- LaCo2Si (R-3m): PET-OMat-S (machine-learned potential) isotropic shear modulus μ (Hill approximation) 32.06 GPa, isotropic Young's modulus in the Voigt–Reuss–Hill (VRH) scheme 84.83 GPa, elastic tensor component C11 149.7 GPa, elastic tensor component C12 42.64 GPa, elastic tensor component C13 50.26 GPa, elastic tensor component C33 133.6 GPa
- open-framework Si (Si24): GFN1-xTB (tight binding) isotropic shear modulus μ (Hill approximation) 33.36 GPa, isotropic Young's modulus in the Voigt–Reuss–Hill (VRH) scheme 86.64 GPa, relative energy ΔE vs. the lonsdaleite-type polymorph 108.7 meV atom⁻¹, Poisson's ratio νH in the Hill approximation 0.299, Vickers hardness predicted by an empirical model 5.037 GPa [expt.: Si (Fd-3m): shear modulus 65.97 GPa (298 K, quasi-isotropic), microindentation hardness 1100 kgf/mm², or 10.79 GPa (293 K, as cast); Si (cubic, Fd-3m): Poisson's ratio 0.28; Si (diamond cubic, Fd-3m): Young's modulus 179 GPa (298 K)]
- wurtzite GaN: PBEsol+D3(BJ) isotropic shear modulus μ (Hill approximation) 100.9 GPa, isotropic Young's modulus in the Voigt–Reuss–Hill (VRH) scheme 255.9 GPa, elastic tensor component C11 330.4 GPa, elastic tensor component C12 125.4 GPa, elastic tensor component C13 92.72 GPa [expt.: shear modulus 121 GPa (wurtzite, single crystal, indentation), Young's modulus 294 GPa, C11 390 GPa (single crystal, 300 K), C12 145 GPa (wurtzite, single crystal, bulk), C13 106 GPa (wurtzite)]
- trigonal Ga2AlAs3 (P3m1), with the lattice vectors of In2AlAs3: PBE (remark: doubtful) isotropic shear modulus μ (Hill approximation) 30.40 GPa, isotropic Young's modulus in the Voigt–Reuss–Hill (VRH) scheme 67.82 GPa, elastic tensor component C11 73.20 GPa, elastic tensor component C12 11.24 GPa, elastic tensor component C13 4.37 GPa, elastic tensor component C33 78.31 GPa
- monoclinic Ag2PdSn (Pm): MACE-MPA-0 (machine-learned potential) isotropic shear modulus μ (Hill approximation) 20.69 GPa, isotropic Young's modulus in the Voigt–Reuss–Hill (VRH) scheme 57.25 GPa
- orthorhombic ordered In0.6Al0.4P (Imm2): GFN1-xTB (tight binding) isotropic shear modulus μ (Hill approximation) 29.58 GPa, isotropic Young's modulus in the Voigt–Reuss–Hill (VRH) scheme 77.70 GPa, Poisson's ratio νH in the Hill approximation 0.313, Vickers hardness predicted by an empirical model 4.467 GPa, longitudinal wave velocity of the polycrystalline aggregate 5.359 km s⁻¹, transverse elastic wave velocity in the polycrystal 2.794 km s⁻¹
- rhombohedral ordered Mg0.5Zn0.5Se (R-3m): LDA (remark: doubtful: the cell is unstable against strain in DFT) isotropic shear modulus μ (Hill approximation) 47.02 GPa, isotropic Young's modulus in the Voigt–Reuss–Hill (VRH) scheme 117.6 GPa, Poisson's ratio νH in the Hill approximation 0.251, longitudinal wave velocity of the polycrystalline aggregate 5.126 km s⁻¹, transverse elastic wave velocity in the polycrystal 2.957 km s⁻¹, elastic Debye temperature θD 365.5 K
- cubic RbF (F-43m): SevenNet-0 (machine-learned potential) isotropic shear modulus μ (Hill approximation) 9.50 GPa, isotropic Young's modulus in the Voigt–Reuss–Hill (VRH) scheme 24.82 GPa, energy relative to the rock-salt phase 89.80 meV atom⁻¹, Poisson's ratio νH in the Hill approximation 0.306 [expt.: RbF (Fm-3m): shear modulus 12.7 GPa (single crystal, Voigt-Reuss-Hill average of single-crystal constants); RbF (NaCl structure, Fm-3m): Young's modulus 33.35 GPa (polycrystal, 298 K, Voigt-Reuss-Hill average of single-crystal constants, from single-crystal elastic constants), Poisson's ratio 0.299 (polycrystal, 298 K, Voigt-Reuss-Hill average of single-crystal constants, from single-crystal elastic constants)]
- CaAu2ZrSn2 (R3m): SevenNet-l3i5 (machine-learned potential) isotropic shear modulus μ (Hill approximation) 19.54 GPa, isotropic Young's modulus in the Voigt–Reuss–Hill (VRH) scheme 53.40 GPa, elastic tensor component C11 105.4 GPa, elastic tensor component C12 63.64 GPa, elastic tensor component C13 51.79 GPa, elastic tensor component C33 73.10 GPa
- trigonal MgSiN2 (P3m1): PET-OMat-S (machine-learned potential) isotropic shear modulus μ (Hill approximation) 84.35 GPa, isotropic Young's modulus in the Voigt–Reuss–Hill (VRH) scheme 212.0 GPa, elastic tensor component C11 276.2 GPa, elastic tensor component C12 97.17 GPa, elastic tensor component C13 61.19 GPa, elastic tensor component C33 314.2 GPa [expt.: MgSiN2 (Pna21): shear modulus 113 GPa (powder), Young's modulus 281 GPa (powder)]
- pyrite-type CdS2 (Pa-3): PET-MAD-S 1.6 (machine-learned potential) isotropic shear modulus μ (Hill approximation) 27.07 GPa, isotropic Young's modulus in the Voigt–Reuss–Hill (VRH) scheme 70.90 GPa, elastic tensor component C11 96.43 GPa, elastic tensor component C12 44.98 GPa, elastic tensor component C44 28.00 GPa, Poisson's ratio νH in the Hill approximation 0.310
- trigonal Zn4SSe2Te (P3m1): PBE isotropic shear modulus μ (Hill approximation) 25.88 GPa, isotropic Young's modulus in the Voigt–Reuss–Hill (VRH) scheme 67.12 GPa, elastic tensor component C11 91.07 GPa, elastic tensor component C12 39.94 GPa, elastic tensor component C13 30.91 GPa
- ZnAl2O4 (Fd-3m), on the lattice of ZnGa2O4: SevenNet-l3i5 (machine-learned potential) isotropic shear modulus μ (Hill approximation) 82.84 GPa, isotropic Young's modulus in the Voigt–Reuss–Hill (VRH) scheme 204.0 GPa, elastic tensor component C11 194.4 GPa, elastic tensor component C12 92.62 GPa, elastic tensor component C44 114.8 GPa, Poisson's ratio νH in the Hill approximation 0.231 [expt.: unstrained ZnAl2O4 (gahnite, Fd-3m): shear modulus 95.1 GPa (Voigt-Reuss-Hill average, Brillouin scattering); unstrained ZnAl2O4 (spinel, Fd-3m): Young's modulus 242 GPa (ceramic, fully dense), C11 295 GPa (single crystal, 298 K, Brillouin scattering), C12 163 GPa (single crystal, 298 K, Brillouin scattering), C44 139 GPa (single crystal, 298 K, Brillouin scattering)]
- HgMgSeTe (R3m): PET-MAD-S 1.6+D3(BJ) (machine-learned potential) isotropic shear modulus μ (Hill approximation) 14.31 GPa, isotropic Young's modulus in the Voigt–Reuss–Hill (VRH) scheme 38.67 GPa, elastic tensor component C11 66.71 GPa, elastic tensor component C12 34.83 GPa, elastic tensor component C13 29.31 GPa, elastic tensor component C33 69.97 GPa
- zinc-blende SiGe (F-43m): Tersoff (force field) isotropic shear modulus μ (Hill approximation) 56.96 GPa, isotropic Young's modulus in the Voigt–Reuss–Hill (VRH) scheme 140.1 GPa, ΔE relative to R-3m -2.52 meV atom⁻¹
- 4H-C: GFN1-xTB (tight binding) isotropic shear modulus μ (Hill approximation) 510.9 GPa, isotropic Young's modulus in the Voigt–Reuss–Hill (VRH) scheme 1160 GPa, elastic tensor component C11 1250 GPa, elastic tensor component C12 215.3 GPa, elastic tensor component C13 114.2 GPa, elastic tensor component C33 1381 GPa [expt.: C (Fd-3m): Young's modulus 1140 GPa (single crystal, GHz ultrasonic interferometry); C (diamond, Fd-3m): shear modulus 534.3 GPa (Brillouin scattering)]